Calculated properties

| compound | symmetry | case | method | remark | result | experiment |
|---|---|---|---|---|---|---|
| Mo2SSe2Te | P3m1 | +0.5% biaxial strain in the (0001) plane | GW (G0W0 from LDA) | doubtful | calculated bandgap 0.83 eV | - |
| La2FeScO6 | P4/mmm | external pressure of 5 GPa | r²SCAN | - | net spin moment 0.38 μB per atom | - |
| RhCo6Ni | Pm | - | PBEsol | - | net spin moment 1.38 μB per atom | - |
| AlB5As6 | Amm2 | external pressure of 1 GPa | GFN1-xTB (tight binding) | - | DOS within ~0.4 eV of EF 0.108 states/eV per atom | - |
| CoPd2NiGe4 | Pm | -1% (001) biaxial strain | PBEsol | - | longest Co bond length in the first coordination shell 2.897 angstrom; out-of-plane strain normal to (001) 1.169 % | - |
| 4H-ZnS | - | - | AM05 | - | atomic volume 19.2 A^3/atom | volume 19.81 Å³/atom (4-layer polytype, diffraction) |
| TaNb2CN2 | P-6m2 | +4.5% (0001) biaxial strain | PET-MAD-S 1.6 (machine-learned potential) | - | E(ε) − E(0) 82.71 meV per atom; ⟨σ∥⟩ (tension positive) 24.76 GPa | - |
| Ti2Ta2NbCo5 | P4/mmm | - | PBE | doubtful: it includes the strain energy of another functional's geometry | formation enthalpy -0.16 eV per atom | - |